| compound | space group | system | functional | remark | result | measured |
|---|---|---|---|---|---|---|
| Ga2Ti | No. 139 | - | r2SCAN+SOC | - | D(E) averaged from about 0.2 eV below to about 0.2 eV above EF 0.577 states/eV per atom; Fermi velocity averaged over the Fermi surface 4.857 10⁵ m/s | - |
| Ta2VC3 | No. 164 | cell parameters taken from ZrTa2C3 | PBEsol | - | D(E) averaged from about 0.2 eV below to about 0.2 eV above EF 0.481 states/eV per atom | - |
| InAuSb | No. 129 | - | PBEsol | doubtful | D(E) averaged from about 0.2 eV below to about 0.2 eV above EF 0.350 states/eV per atom | - |
| NiIrRu2 | No. 187 | - | LDA | - | D(E) averaged from about 0.2 eV below to about 0.2 eV above EF 1.005 states/eV per atom; Fermi velocity averaged over the Fermi surface 4.140 10⁵ m/s | - |
| Cu2AgIr | No. 123 | - | PBE | - | D(E) averaged from about 0.2 eV below to about 0.2 eV above EF 0.580 states/eV per atom; Fermi velocity averaged over the Fermi surface 5.108 10⁵ m/s | - |
| Ti2RuAl5 | P4/mmm | on the lattice of W2RuAl5 | PBE | - | D(E) averaged from about 0.2 eV below to about 0.2 eV above EF 0.813 states/eV per atom | - |
| RbN2 | No. 139 | cell parameters taken from RbO2 | revPBE | - | D(E) averaged from about 0.2 eV below to about 0.2 eV above EF 0.596 states/eV per atom; Fermi velocity averaged over the Fermi surface 3.621 10⁵ m/s | - |
| Cu2MgS2 | No. 139 | - | PBEsol | - | D(E) averaged from about 0.2 eV below to about 0.2 eV above EF 0.030 states/eV per atom | - |
| SnNa | No. 123 | cell parameters taken from NaBi | rev-vdW-DF2 | doubtful: the k-mesh, or the interpolation on it, may be too coarse | D(E) averaged from about 0.2 eV below to about 0.2 eV above EF 0.513 states/eV per atom | - |
| CsCl-type SiRu | - | - | LDA | - | D(E) averaged from about 0.2 eV below to about 0.2 eV above EF 0.144 states/eV per atom; Hill-averaged shear modulus GH 121.0 GPa; Hill Young's modulus EH 318.1 GPa; C11 552.4 GPa; C12 153.2 GPa; C44 85.45 GPa | - |
| ScCu2Al | Fm-3m | on the lattice of ScCu2Ga | LDA | - | D(E) averaged from about 0.2 eV below to about 0.2 eV above EF 0.375 states/eV per atom; Fermi velocity averaged over the Fermi surface 5.692 10⁵ m/s; Hill-averaged shear modulus GH 60.73 GPa; Hill Young's modulus EH 158.8 GPa; C11 187.9 GPa; C12 112.2 GPa | - |
| hcp Hf | P63/mmc | - | PBEsol | - | D(E) averaged from about 0.2 eV below to about 0.2 eV above EF 0.795 states/eV per atom; Fermi velocity averaged over the Fermi surface 3.948 10⁵ m/s; Hill-averaged shear modulus GH 56.19 GPa; Hill Young's modulus EH 145.0 GPa; C11 190.0 GPa; C12 76.62 GPa | shear modulus = 54.7 GPa (298 K, ultrasonic interferometry), Young's modulus = 136.31 GPa (294 K), C11 = 181.1 GPa (single crystal, 298 K), C12 = 77.2 GPa (single crystal, 300 K) |
| AlNiRuTi | No. 99 | - | WC | - | D(E) averaged from about 0.2 eV below to about 0.2 eV above EF 0.371 states/eV per atom; Fermi velocity averaged over the Fermi surface 3.696 10⁵ m/s | - |
| fcc Ir | Fm-3m | +3.6% uniaxial strain along [001] | PBE | - | D(E) averaged from about 0.2 eV below to about 0.2 eV above EF 0.996 states/eV per atom; Fermi velocity averaged over the Fermi surface 7.458 10⁵ m/s; Drude plasma energy ħω_p averaged over directions 10.25 eV; Drude plasma frequency for light polarized in the basal plane 10.16 eV; ħω_p,c 10.42 eV; orientationally averaged ρλ figure of merit 3.771 10⁻¹⁶ Ω m² | Ir (Fm-3m): product of resistivity and mean free path = 3.8 10⁻¹⁶ Ω m² (film, 295 K, by Fuchs' model, Fuchs-Sondheimer fit of resistivity against thickness) |
| CuLi2Ge | No. 216 | cell parameters taken from Li2AuGe | LDA | - | D(E) averaged from about 0.2 eV below to about 0.2 eV above EF 0.281 states/eV per atom; Fermi velocity averaged over the Fermi surface 8.840 10⁵ m/s | - |
| CuIr | No. 187 | - | PBEsol+SOC | - | D(E) averaged from about 0.2 eV below to about 0.2 eV above EF 1.149 states/eV per atom; Fermi velocity averaged over the Fermi surface 2.699 10⁵ m/s | - |
| IrO2 | P42/mnm | +2.4% biaxial strain in the (001) plane, other dimensions held | PBEsol | - | D(E) averaged from about 0.2 eV below to about 0.2 eV above EF 0.513 states/eV per atom; Drude plasma energy ħω_p averaged over directions 3.767 eV; Drude plasma frequency for light polarized in the basal plane 4.066 eV; ħω_p,c 3.083 eV; orientationally averaged ρλ figure of merit 12.25 10⁻¹⁶ Ω m²; basal-plane ρλ 10.96 10⁻¹⁶ Ω m² | - |
| RuTiGe | No. 129 | - | PBE | - | D(E) averaged from about 0.2 eV below to about 0.2 eV above EF 0.457 states/eV per atom | - |
| Nb | Im-3m | - | PBE | - | D(E) averaged from about 0.2 eV below to about 0.2 eV above EF 1.561 states/eV per atom; Fermi velocity averaged over the Fermi surface 5.439 10⁵ m/s; Hill-averaged shear modulus GH 25.96 GPa; Hill Young's modulus EH 74.17 GPa; C11 242.6 GPa; C12 138.4 GPa | shear modulus = 37.5 GPa (bcc, polycrystal, 298 K, commercial purity), Young's modulus = 105 GPa (bcc, 298 K), C11 = 247.4 GPa (bcc, single crystal, ultrasonic), C12 = 139 GPa (bcc, single crystal) |
| Ti2ZrN3 | No. 139 | - | LDA (VWN) | - | D(E) averaged from about 0.2 eV below to about 0.2 eV above EF 0.373 states/eV per atom | - |
| TaNbMoC2 | R3m | - | r²SCAN | - | D(E) averaged from about 0.2 eV below to about 0.2 eV above EF 0.496 states/eV per atom; Hill-averaged shear modulus GH 148.5 GPa; Hill Young's modulus EH 379.5 GPa; C11 496.9 GPa; C12 142.3 GPa; C13 201.6 GPa | - |
| D022 NbAl3 | I4/mmm | - | PBEsol | - | D(E) averaged from about 0.2 eV below to about 0.2 eV above EF 0.133 states/eV per atom; Hill-averaged shear modulus GH 110.8 GPa; Hill Young's modulus EH 260.4 GPa; C11 258.4 GPa; C12 101.2 GPa; C13 50.41 GPa | - |
| AuScGe | No. 186 | - | PBE | doubtful | D(E) averaged from about 0.2 eV below to about 0.2 eV above EF 0.187 states/eV per atom | - |
| HgCu2Ni | No. 123 | - | LDA | - | D(E) averaged from about 0.2 eV below to about 0.2 eV above EF 0.293 states/eV per atom; Fermi velocity averaged over the Fermi surface 6.020 10⁵ m/s; Hill-averaged shear modulus GH 61.49 GPa; Hill Young's modulus EH 165.2 GPa; C11 226.3 GPa; C12 161.3 GPa | - |